A substitutional germanium impurity at the indium site (4-fold site) in MgLa2Zn4In3 in C222, No. 21 (1-in-9 replacement) was studied in r2SCAN+SOC, where its density of states within about 0.4 eV of the Fermi level equals 0.343 states/eV per atom.

Within DFT (LDA), the (100) surface of RbKCdO2 in I4mm (8.0 Å film) is found to have an ionization energy of 2.92 eV.

The (010) facet of CoNiCu4 in Cm, No. 8 (film thickness 4.9 Å) was studied in MACE-MPA-0 (machine-learned potential), where its surface energy equals 1.70 J/m2.

BaIn2Ga2 in I4/mmm, No. 139 was studied in MACE-MPA-0 (machine-learned potential), where its volume equals 26.7 Å³/atom.

Within DFT-PBEsol, the (010) surface of Hg3S2Se in Cc (12.7 Å film) is found to have an electron affinity of 5.04 eV.

In experiments on MnB2 (P6/mmm), the ordered moment is 2.6 μB (powder, for Mn, neutron diffraction). AlB2-type manganese diboride in P6/mmm, No. 191 was studied in AM05, where its density of states within about 0.4 eV of the Fermi level equals 0.273 states/eV per atom and its largest spin moment on one atom equals 2.377 μB.

A substitutional cobalt impurity at the platinum site in 1T-platinum disulfide (dopant: Co, 16.7%) was studied in r2SCAN+rVV10, where its lattice constant a equals 3.532 Å, its lattice constant c equals 4.869 Å, its mean distance from the doped site to its 6 nearest neighbours equals 2.280 Å and its change in volume per atom equals -6.072 %.

The (100) facet of Ti3Sn2N5 in C2/m, No. 12 (film thickness 20.0 Å) was studied in DFT-PBEsol, where its mean distance to the nearest neighbour equals 2.003 Å, its distance between the film's outermost nuclei equals 22.37 Å and its shortest distance between two atoms equals 1.863 Å.

ScGa3Al2N6 in P2, No. 3 was studied in DFT (r2SCAN), where its median energy of the optical transitions equals 7.481 eV.

The (11-20) facet of InAl3As2Sb2 in R3m, No. 160 (film thickness 8.5 Å) was studied in r2SCAN+D3(BJ)-ATM, where its ionization energy equals 5.22 eV.

Within hybrid DFT (HSE06), a substitutional aluminum impurity at the silicon site (next to 2 Ge and 2 Si) in Sn2Ge7Si3 in Cm, No. 8 (dopant: Al, 16.7%) is found to have a computed gap between filled and empty levels of 0.000 eV.

K3RbAl4As4O2 in P1, No. 1 was studied in DFT-PBEsol (remark: doubtful), where its hole mass (harmonic mean over directions) equals 0.422 m_e.

The (101) surface of Ta5W4Al in P4/mmm (9.6 Å film) was studied in DFT-PBEsol, where its density of states within about 0.2 eV of the Fermi level equals 0.737 states/eV per atom.

In the lab, TiP2S6 (Fdd2) shows a volume of 24.13 Å³/atom (diffraction). TiP2S6 in R3 was studied in rVV10, where its volume equals 22.5 Å³/atom.

Within BEEF-vdW, a neutral Ti vacancy (site 2 of 3) in Ti5Pt4Pd in P4/mmm (40-atom cell, from the pure elements) (remark: doubtful: it includes the strain energy of another functional's geometry) is found to have a formation energy of 1.90 eV.

Within DFT-PBEsol, a neutral Sc vacancy (site 1 of 2) in Sc6O5 in C2/m (33-atom cell, O-rich) is found to have a formation energy of -4.05 eV.

The (110) facet of MgYPt2 in Fm-3m, No. 225 (film thickness 4.7 Å) was studied in DFT (r2SCAN), where its surface energy equals 1.04 J/m2.

zinc germanium nitride in R3m, No. 160 was studied in DFT (r2SCAN), where its lattice constant a equals 3.184 Å, its lattice constant c equals 15.82 Å, its density equals 5.954 g/cm³, its mean distance to the nearest neighbour equals 1.872 Å and its shortest distance between two atoms equals 1.775 Å.

Within rVV10, LuH2Br in R-3m, No. 166 is found to have a hole mass (harmonic mean over directions) of 0.259 m_e, a shear modulus (Hill average) of 24.29 GPa, a Young's modulus (Hill average) of 61.37 GPa, an elastic constant C11 of 134.0 GPa and an elastic constant C12 of 37.68 GPa.

Within OFR2, a substitutional tantalum impurity at the molybdenum site in molybdenum diphosphide in Cmc2_1, No. 36 (1-in-12 replacement) is found to have a density of states within about 0.4 eV of the Fermi level of 0.211 states/eV per atom.

Cd2ZnSeTe2 in P3m1, No. 156 was studied in hybrid DFT (HSE06), where its computed widest gap near the Fermi level equals 0.990 eV and its computed gap between filled and empty levels equals 0.990 eV.

Within hybrid DFT (HSE06), ordered HfTe0.5Se3.5 in Pm, No. 6 is found to have a formation energy of -0.81 eV/atom.

Within DFT (r2SCAN), a neutral scandium-on-aluminum antisite (next to 2 Al, 4 Fe and 6 Sc) in ScFeAl in Amm2, No. 38 (36-atom cell, chemical potentials of the pure elements) is found to have a formation energy of 1.68 eV.

Within DFT (LDA), KCrSeTe in R3m is found to have a computed widest gap near the Fermi level of 0.394 eV and a computed gap between filled and empty levels of 0.394 eV.

Within DFT-PBEsol, Pt3B in P6_322, No. 182 is found to have a density of states within about 0.4 eV of the Fermi level of 0.408 states/eV per atom.

Within HISS, Rh2CuAl3 in P2/m is found to have a volume of 13.1 Å³/atom.

Within DFT-PBEsol, a substitutional iron impurity at the nickel site in nickel diselenide in I4_1/amd, No. 141 (1-in-8 replacement) is found to have a lattice constant a of 6.879 Å, a lattice constant c of 9.700 Å, a mean distance from the doped site to its 6 nearest neighbours of 2.349 Å and a change in volume per atom of 0.033 %.

Within hybrid DFT (HSE06), a neutral copper-on-sulfur antisite (next to 2 Cu, 1 Ga and 1 Mn) in CuMnGaS3 in P1, No. 1 (36-atom cell, chemical potentials of the pure elements) (remark: doubtful: it includes the strain energy of another functional's geometry) is found to have a formation energy of 3.93 eV.

The (11-20) surface of BaLaTe2 in R-3m (7.0 Å film) was studied in r2SCAN+rVV10, where its density of states within about 0.2 eV of the Fermi level equals 0.506 states/eV per atom.

Nb5Ge in Cmmm, No. 65 was studied in SevenNet-l3i5 (machine-learned potential) (remark: doubtful: it relaxed to a cell whose proportions differ from the given one's by over 8%; without LO-TO splitting), where its highest zone-center phonon frequency equals 208 cm-1.

A substitutional sulfur impurity at the oxygen site in CaBiO2I in Cmcm, No. 63 (1-in-12 replacement) was studied in DFT (r2SCAN), where its lattice constant a equals 5.849 Å, its lattice constant b equals 13.43 Å, its lattice constant c equals 5.754 Å, its mean distance from the doped site to its 4 nearest neighbours equals 2.579 Å and its change in volume per atom equals 3.973 %.

Ag6Al in C2/m, No. 12 was studied in DFT (r2SCAN), where its volume equals 16.9 Å³/atom.